First-principles data

Task: estimate the DFT (PBEsol) result for HfZrGe<sub>2</sub>O<sub>8</sub> (I-4, tetragonal).
Answer: average volume per atom 10.3 Å³/atom

Q: What does DFT (PBEsol) give for V2CO (R-3m) (-1.5% biaxial strain in the (0001) plane)?
A: The average volume per atom is 8.8 Å³/atom.

Q: What does rVV10 give for RhCo (P-6m2) (+0.5% biaxial strain in the (11-20) plane)?
A: The average volume per atom is 13.2 Å³/atom.

Task: estimate the DFT (PBE) result for beta-Zn2V2O7 (C2/m) (at 3 GPa).
Answer: average volume per atom 12.3 Å³/atom
In experiments on Zn2V2O7 (C2/m) at ambient pressure, the volume is 12.71 Å³/atom (diffraction).

Task: estimate the DFT (PBEsol) result for NbSi<sub>3</sub>C<sub>2</sub>Ge<sub>2</sub> (P3m1, trigonal).
Answer: average volume per atom 15.6 Å³/atom

Task: estimate the r2SCAN meta-GGA result for Cd2SO (P4/mmm) (+0.5% biaxial strain in the (110) plane).
Answer: average volume per atom 16.9 Å³/atom

Q: What does DFT (PBE) give for GaAlAsSb (R3m)?
A: The average volume per atom is 27.1 Å³/atom.

Q: What does MACE-MPA-0 (machine-learned potential) give for FeI<sub>3</sub>O<sub>9</sub> (P6<sub>3</sub>, hexagonal) (remark: not the ground state)?
A: The average volume per atom is 16.6 Å³/atom.

Q: What does MACE-MPA-0 (machine-learned potential) give for BaSrPb2O6 (P4/mmm)?
A: The average volume per atom is 16.1 Å³/atom.

Q: What does DFT-LDA give for CuGaCd (Pmmm, orthorhombic)?
A: The average volume per atom is 17.1 Å³/atom.

Task: estimate the r²SCAN+D3(BJ) result for PtTe (R-3m, rhombohedral) (ε<sub>biax</sub> = -2.4% in the (10-10) plane).
Answer: average volume per atom 22.2 Å³/atom
In the lab, unstrained PtTe (R-3m) shows a volume of 22.65 Å³/atom (diffraction).

Q: What does r2SCAN meta-GGA give for SiTa (I-4m2, tetragonal)?
A: The average volume per atom is 16.7 Å³/atom.